Computed values

| Compound | Space group | Case | experimental value | Theory | Remark | Result |
|---|---|---|---|---|---|---|
| ordered Sn0.2Si0.8C | #160 | - | - | PET-MAD-S 1.6+D3(BJ) (machine-learned potential) | - | formation energy -0.02 eV/atom |
| Ti2VCN2 | P-3m1 | +0.8% uniaxial strain along [0001] | - | PET-MAD-S 1.6 (machine-learned potential) | - | strain energy 0.644 meV per atom; uniaxial stress (tension positive) 2.728 GPa |
| delta-AuSn | P63/mmc | - | a = 4.31, c = 5.51 Å (NiAs type), density = 11.74 g/cm³ (δ, NiAs type) | DFT-PBE | - | cell length a 4.413 Å; lattice parameter c 5.657 Å; crystal density 10.99 g/cm^3; average distance from each atom to its closest neighbor 2.871 Å |
| RbLaSn2O6 | #121 | - | - | DFT-PBEsol | doubtful | directional harmonic mean hole mass ⟨1/mh*⟩⁻¹ 1.392 m0 |
| ordered Hf0.5Zr0.25Ti0.25O2 | #121 | uniaxial strain ∥ [100]: +0.8% | - | DFT-PBE | - | directional harmonic mean hole mass ⟨1/mh*⟩⁻¹ 1.691 m0; strain energy 0.355 meV per atom; uniaxial stress (tension positive) 1.543 GPa |
| ZrTi4V2N7 | R3m | - | - | WC | doubtful: it includes the strain energy of another functional's geometry | formation energy -1.91 eV/atom |
| Sr2NbTiO6 | #123 | - | - | DFT-PBE | - | formation energy -3.00 eV/atom |
| W3C | Pnma | - | - | DFT (LDA) | - | mean density of states in a window of roughly ±0.4 eV centred on EF 0.457 states/eV per atom |
| MgCoO2 | #31 | - | - | DFT-PBE | not the ground state | crystal density 3.966 g/cm^3; average distance from each atom to its closest neighbor 1.981 Å; cell length a 3.282 Å; b-axis length 5.664 Å; lattice parameter c 5.191 Å; average distance from the Co site to its 4 nearest neighbors 1.989 Å |
| ScPb2SbO6 | #123 | external pressure of 4 GPa | - | CHGNet 0.3.0 (machine-learned potential) | - | volume 13.5 Å^3/atom |
| 1T-HfSe2 | - | - | smallest direct gap = 2.02 eV (1T, reflectivity) | HSE03 | - | calculated Eg^dir 1.935 eV |
| HfSSe | #156 | +3% [0001]/[1-100] shear strain | - | rev-vdW-DF2 | - | frequency of the lowest Γ-point optical mode (negative values denote imaginary frequencies) 106.7 cm-1 |